| crystal | symmetry | case | observed | functional | largest local magnetic moment (spin contribution) [Bohr magnetons] |
|---|---|---|---|---|---|
| CrF$_3$ | R$\bar{3}$c | - | ordered moment 3 μB (for Cr, 4.2 K) | PBEsol+U | 2.896 |
| FeMnSSe | R3m | - | - | HSE | 4.127 |
| CdCl2-type CoCl$_2$ | - | 2D sheet, 2 monolayers | - | LDA+U | 2.539 |
| BaNiF4 | Cmc21 | - | ordered moment 1.96 μB (for Ni, 4.2 K, powder neutron diffraction) | GGA-PBE | 1.760 |